{"formula": "SiGe5P6", "sg": "Cm", "xc": "DFT-LDA", "remark": "doubtful: it includes the strain energy of another functional's geometry", "formation energy [eV/atom]": 0.0}
{"formula": "GaAl3N3As", "sg": "R3m, no. 160", "xc": "BLYP", "calculated band gap [eV]": 0.0}
{"formula": "NbCo2B2", "sg": "I4/mmm, no. 139", "xc": "r2SCAN meta-GGA", "bulk resistivity × MFP, c direction [10⁻¹⁶ Ω m²]": 5.367}
{"formula": "LaAgOSe", "sg": "P4/nmm, no. 129", "xc": "vdW-DF-C09", "formation energy [eV/atom]": -2.1}
{"formula": "CeSH", "sg": "P63/mmc, no. 194", "case": "keeping the CeSeH lattice", "xc": "r2SCAN meta-GGA", "largest local spin magnetic moment μ_spin [μ_B]": 0.923}
{"formula": "W2V2CN3", "sg": "Cmmm", "xc": "DFT (PBEsol)", "lowest q = 0 optical phonon frequency ν_opt (minus sign if imaginary) [cm-1]": -211.9}
{"formula": "La2HfZrN2O4", "sg": "C2", "xc": "MACE-MPA-0+D3(BJ) (machine-learned potential)", "volume per atom [A^3/atom]": 14}
{"formula": "NaInI4", "sg": "I-4", "xc": "DFT (PBEsol)", "remark": "without LO-TO splitting", "highest Γ-point phonon frequency [cm-1]": 182}
{"formula": "YW2Si2C", "sg": "P4/mmm, no. 123", "xc": "r2SCAN meta-GGA", "calculated band gap [eV]": 0.0}
{"formula": "ordered GeS0.25Se0.75", "sg": "R-3m, no. 166", "xc": "r2SCAN meta-GGA", "polycrystalline shear modulus in the Voigt-Reuss-Hill approximation [GPa]": 48.91, "Young's modulus E in the Hill approximation [GPa]": 116.8, "elastic constant C11 [GPa]": 124.5, "elastic constant C12 [GPa]": 26.00, "elastic constant C13 [GPa]": 40.92, "elastic constant C33 [GPa]": 109.2}
{"formula": "NaICl2", "sg": "P63/mmc, no. 194", "xc": "HSE06 hybrid DFT", "formation energy [eV/atom]": -1.1}
{"formula": "ZrTiTe6", "sg": "Pm", "xc": "rVV10", "lowest q = 0 optical phonon frequency ν_opt (minus sign if imaginary) [cm-1]": 33.16}
{"formula": "Hf2TiRu3Fe3Ge3", "sg": "Imm2", "xc": "DFT (PBEsol)", "remark": "doubtful: the gap is so narrow that the bands may be crossed or inverted", "calculated minimum vertical band gap [eV]": 0.063}
{"formula": "Mg2GeTe4", "sg": "I-42m, no. 121", "xc": "HSE06 hybrid DFT", "calculated density [g/cm^3]": 4.240, "average nearest-neighbor distance [angstrom]": 2.650, "cell length a [angstrom]": 6.615, "c-axis lattice parameter [angstrom]": 11.31, "avg. NN distance at the Mg site (4 neighbors) [angstrom]": 2.805}
{"formula": "ZrPtGa", "sg": "P63/mmc, no. 194", "case": "uniaxial strain ε = +1.5% along [11-20]", "xc": "rev-vdW-DF2", "density of states N(E) averaged over approximately EF ± 0.2 eV [states/eV per atom]": 0.517, "uniaxial stress σ (positive in tension) [GPa]": 3.022}
{"formula": "CrGa2S4", "sg": "P-3m1, no. 164", "case": "+1.5% biaxial strain parallel to (0001)", "xc": "HSE06 hybrid DFT", "largest local spin magnetic moment μ_spin [μ_B]": 3.694}
{"formula": "Zr2S4Br3Cl", "sg": "P1", "xc": "SevenNet-0+D3(BJ) (machine-learned potential)", "formation energy [eV/atom]": -1.4}
{"formula": "ScRuGa", "sg": "Imma, no. 74", "xc": "PET-OMat-S (machine-learned potential)", "lowest q = 0 optical phonon frequency ν_opt (minus sign if imaginary) [cm-1]": 63.23}
{"formula": "tin(IV) hydride", "sg": "C2/c, no. 15", "case": "2 GPa", "xc": "r2SCAN+D3(BJ)", "volume per atom [A^3/atom]": 12}
{"formula": "trilead tetraoxide", "sg": "P21/c, no. 14", "observed": "Pb3O4 (Pbam): volume = 18.19 Å³/atom (180 K, diffraction)", "xc": "r2SCAN+rVV10", "volume per atom [A^3/atom]": 18}
{"formula": "RbK2ScBr6", "sg": "R3, no. 146", "xc": "vdW-DF2", "calculated band gap [eV]": 3.1}
{"formula": "NaAlSe2S", "sg": "Cm, no. 8", "xc": "SG4", "lowest q = 0 optical phonon frequency ν_opt (minus sign if imaginary) [cm-1]": -146.7}
{"formula": "LuSi2NbO8", "sg": "I-4m2, no. 119", "xc": "HSE06 hybrid DFT", "calculated minimum vertical band gap [eV]": 4.463}
{"formula": "Ta2CoAl3", "sg": "R-3m, no. 166", "case": "+1% [11-20] uniaxial strain, lateral dimensions fixed", "xc": "HSE06 hybrid DFT", "calculated band gap [eV]": 0.0}